Computed values

PBEsol predicts that NbWSi4 in Amm2, orthorhombic (+1.2% biaxial strain parallel to (010)) has a near-Fermi-level density of states (DOS, window half-width ≈ 0.2 eV) of 0.590 states/eV per atom and a direction-averaged in-plane stress σip (positive for tension) of 3.506 GPa. rSCAN predicts that TaP in P-6m2 (on the lattice of MoP) has a near-Fermi-level density of states (DOS, window half-width ≈ 0.2 eV) of 0.147 states/eV per atom. r²SCAN predicts that LaPt4In in F-43m (+1% biaxial strain in the (001) plane) has a near-Fermi-level density of states (DOS, window half-width ≈ 0.2 eV) of 0.431 states/eV per atom. PBE predicts that L12 Ni3Fe (+1.2% biaxial strain parallel to (001)) has a near-Fermi-level density of states (DOS, window half-width ≈ 0.2 eV) of 0.736 states/eV per atom, a ⟨vF⟩ of 3.274 10⁵ m/s, a degree of spin polarisation around EF of -59.75 % and a largest local spin magnetic moment μ_spin of 2.874 μ_B. In experiments on unstrained Ni3Fe (Pm-3m), the ordered moment is 2.97 μB (for Fe, neutron diffraction). SCAN gives TiNbGa2 in Pmmm, orthorhombic (-1.5% biaxial strain parallel to (001)) a near-Fermi-level density of states (DOS, window half-width ≈ 0.2 eV) of 0.417 states/eV per atom, a ⟨vF⟩ of 5.396 10⁵ m/s, a strain energy per atom of 6.738 meV/atom and a direction-averaged in-plane stress σip (positive for tension) of -4.897 GPa. LDA predicts that Au4InAg in R3 (+2% biaxial strain in the (0001) plane) has a near-Fermi-level density of states (DOS, window half-width ≈ 0.2 eV) of 0.330 states/eV per atom. PBEsol predicts that B2 ScRu in Pm-3m, cubic has a near-Fermi-level density of states (DOS, window half-width ≈ 0.2 eV) of 0.902 states/eV per atom and a ⟨vF⟩ of 5.301 10⁵ m/s. PBEsol gives Fe6Ga2C in P4/mmm, tetragonal ((100) plane strained biaxially by -3.6%, remaining dimensions unchanged) a near-Fermi-level density of states (DOS, window half-width ≈ 0.2 eV) of 0.916 states/eV per atom, a degree of spin polarisation around EF of -31.64 %, a largest local spin magnetic moment μ_spin of 2.083 μ_B and a direction-averaged in-plane stress σip (positive for tension) of -21.40 GPa. PBE+D3(BJ) predicts that Li2PbNP in P4/mmm, tetragonal has a near-Fermi-level density of states (DOS, window half-width ≈ 0.2 eV) of 0.468 states/eV per atom. PBE gives Hf3CoRu2B3 in Amm2, orthorhombic ((100) plane strained biaxially by +2%, remaining dimensions unchanged) (remark: doubtful: the average over energy may be far from the value at the Fermi level itself, and can even change the other way) a near-Fermi-level density of states (DOS, window half-width ≈ 0.2 eV) of 0.249 states/eV per atom. revTPSS predicts that YTaTe4 in P-6m2, hexagonal (at 1.5 GPa) has a near-Fermi-level density of states (DOS, window half-width ≈ 0.2 eV) of 0.922 states/eV per atom. SCAN gives Ga2Al2N3As in P3m1, trigonal (shear strain of +3.6% between the [0001] and [1-100] directions) (remark: doubtful: the average over energy may be far from the value at the Fermi level itself, and can even change the other way) a near-Fermi-level density of states (DOS, window half-width ≈ 0.2 eV) of 0.100 states/eV per atom. PBEsol predicts that RuNiCuAl in P4mm, tetragonal (-1% uniaxial strain parallel to [001]) has a near-Fermi-level density of states (DOS, window half-width ≈ 0.2 eV) of 0.987 states/eV per atom, a ⟨vF⟩ of 2.592 10⁵ m/s and a strain energy per atom of 0.491 meV/atom. r²SCAN gives NbWCo4 in F-43m, cubic a near-Fermi-level density of states (DOS, window half-width ≈ 0.2 eV) of 0.907 states/eV per atom, a degree of spin polarisation around EF of 5.07 % and a largest local spin magnetic moment μ_spin of 1.713 μ_B. PBEsol predicts that CrVAs2 in P-3m1, trigonal has a near-Fermi-level density of states (DOS, window half-width ≈ 0.2 eV) of 0.712 states/eV per atom, a ⟨vF⟩ of 2.517 10⁵ m/s, a degree of spin polarisation around EF of 2.27 % and a largest local spin magnetic moment μ_spin of 2.284 μ_B. r²SCAN predicts that TaW2Mo in P2/m has a near-Fermi-level density of states (DOS, window half-width ≈ 0.2 eV) of 0.348 states/eV per atom and a ⟨vF⟩ of 7.861 10⁵ m/s. PW91 gives molybdenum mononitride in P63/mmc, hexagonal ((0001) plane strained biaxially by +2%, remaining dimensions unchanged) a near-Fermi-level density of states (DOS, window half-width ≈ 0.2 eV) of 0.395 states/eV per atom. r2SCAN+rVV10 gives Cr2ZrCN2 in I4mm, tetragonal a near-Fermi-level density of states (DOS, window half-width ≈ 0.2 eV) of 0.388 states/eV per atom, a degree of spin polarisation around EF of 65.42 % and a largest local spin magnetic moment μ_spin of 2.843 μ_B. SCAN gives tantalum metal in Fm-3m, cubic a near-Fermi-level density of states (DOS, window half-width ≈ 0.2 eV) of 1.129 states/eV per atom and a ⟨vF⟩ of 6.027 10⁵ m/s. PBE predicts that AgAuCd2Bi2 in R3m (+1% biaxial strain in the (0001) plane, other dimensions held) has a near-Fermi-level density of states (DOS, window half-width ≈ 0.2 eV) of 0.375 states/eV per atom, a strain energy per atom of 1.726 meV/atom and a direction-averaged in-plane stress σip (positive for tension) of 1.192 GPa. PBEsol gives FePt in P-6m2 a near-Fermi-level density of states (DOS, window half-width ≈ 0.2 eV) of 0.766 states/eV per atom, a ⟨vF⟩ of 4.075 10⁵ m/s, a degree of spin polarisation around EF of -48.44 % and a largest local spin magnetic moment μ_spin of 2.807 μ_B. In the lab, FePt (CuAuI type, P4/mmm) shows an ordered moment of 2.8 μB (for Fe, 300 K, atomically ordered). PBE gives C15 ScAl2 in Fd-3m, cubic (at 2.5 GPa) a near-Fermi-level density of states (DOS, window half-width ≈ 0.2 eV) of 0.605 states/eV per atom. rev-vdW-DF2 predicts that HfTi2V2N5 in R3m, rhombohedral has a near-Fermi-level density of states (DOS, window half-width ≈ 0.2 eV) of 0.593 states/eV per atom. PBEsol predicts that L10 NiFe in P4/mmm (-1% biaxial strain in the (001) plane) has a near-Fermi-level density of states (DOS, window half-width ≈ 0.2 eV) of 0.622 states/eV per atom, a ⟨vF⟩ of 4.512 10⁵ m/s, a degree of spin polarisation around EF of -28.36 %, a largest local spin magnetic moment μ_spin of 2.511 μ_B, a strain energy per atom of 2.141 meV/atom and a direction-averaged in-plane stress σip (positive for tension) of -2.691 GPa. In the lab, unstrained NiFe (alloy, Fm-3m) shows an ordered moment of 2.6 μB (for Fe, neutron diffuse scattering). rev-vdW-DF2 gives PbReS2Se2 in P3m1, trigonal (at 6 GPa) a near-Fermi-level density of states (DOS, window half-width ≈ 0.2 eV) of 0.880 states/eV per atom. r²SCAN predicts that Li2NbOsS6 in R-3, rhombohedral (at 8 GPa) has a near-Fermi-level density of states (DOS, window half-width ≈ 0.2 eV) of 0.618 states/eV per atom. r2SCAN+rVV10+SOC predicts that Hf2Zr3N5 in R-3m, rhombohedral has a near-Fermi-level density of states (DOS, window half-width ≈ 0.2 eV) of 0.326 states/eV per atom. PBE gives a two-dimensional structure of TaSnTe4 a near-Fermi-level density of states (DOS, window half-width ≈ 0.2 eV) of 0.323 states/eV per atom. PBEsol gives W2PtSi3 in Cm, monoclinic a near-Fermi-level density of states (DOS, window half-width ≈ 0.2 eV) of 0.468 states/eV per atom. r²SCAN gives ThPtPb in P-62m a near-Fermi-level density of states (DOS, window half-width ≈ 0.2 eV) of 0.542 states/eV per atom. r²SCAN predicts that In4NAs2Sb in Pmm2, orthorhombic has a near-Fermi-level density of states (DOS, window half-width ≈ 0.2 eV) of 0.097 states/eV per atom. revTPSS gives tetragonal Mn3Ga (+3% uniaxial strain parallel to [100]) a near-Fermi-level density of states (DOS, window half-width ≈ 0.2 eV) of 0.727 states/eV per atom, a ⟨vF⟩ of 3.094 10⁵ m/s, a degree of spin polarisation around EF of -50.40 % and a largest local spin magnetic moment μ_spin of 2.792 μ_B. Measurements on unstrained Mn3Ga (I4/mmm) find an ordered moment of 3 μB (powder, for Mn, neutron diffraction).